ordered CuIn0.5Ga0.5S2 in I-4, uniaxially strained by -0.75% along [110] by PET-OMAD-S (machine-learned potential) → volume 19.4 Å³/atom
cubic BAs in F-43m, +2% biaxial strain in the (110) plane by GFN1-xTB (tight binding) → volume 13.5 Å³/atom; vs measured: unstrained BAs (F-43m): volume 13.63 Å³/atom (diffraction)
fluorite-type SrCl2 in Fm-3m, -2.4% uniaxial strain along [110] by r2SCAN+D3(BJ) → volume 27.9 Å³/atom; vs measured: unstrained SrCl2 (Fm-3m): volume 28.30 Å³/atom (diffraction)
Cd2ZnSeS2 in Cmc21 by DFT-r2SCAN → volume 24.4 Å³/atom
SnGaYAg in Pmmm by DFT-PBEsol → volume 20.8 Å³/atom
ordered AlP0.5As0.25Sb0.25 in Amm2, (001) plane strained biaxially by -1.5% by rSCAN → volume 22.7 Å³/atom
MoNaLiSe4 in I-4 by DFT-r2SCAN → volume 32.2 Å³/atom
CaLi2Br4 in C2/m by PET-OMat-S (machine-learned potential) → volume 30.1 Å³/atom
NbAu2 in P6/mmm by DFT (LDA) → volume 16.6 Å³/atom; vs measured: volume 16.69 Å³/atom (diffraction)
Al2GaY3N6 in P3m1 by SCAN+rVV10 → volume 14.3 Å³/atom
Ga8P4As3Sb in P3m1 by DFT-r2SCAN → volume 22.2 Å³/atom
PtScY in P4/nmm by rMS-RPBEl → volume 23.5 Å³/atom
MoZnO4 in I4_1/a, external pressure of 4 GPa by PET-OMat-S (machine-learned potential) → volume 11.3 Å³/atom; vs measured: MoZnO4 (P-1) at ambient pressure: volume 14.27 Å³/atom (diffraction)
delafossite FeCuO2 by PET-OMat-S (machine-learned potential) → volume 11.8 Å³/atom; vs measured: volume 11.41 Å³/atom (diffraction)
GaLiTe2 in I4/mcm by DFT-HSE06 → volume 26.7 Å³/atom
delafossite CuLaO2 in R-3m, (0001) plane strained biaxially by -1.2% by PBEsol+U → volume 17.3 Å³/atom; vs measured: unstrained CuLaO2 (R-3m): volume 18.10 Å³/atom (diffraction)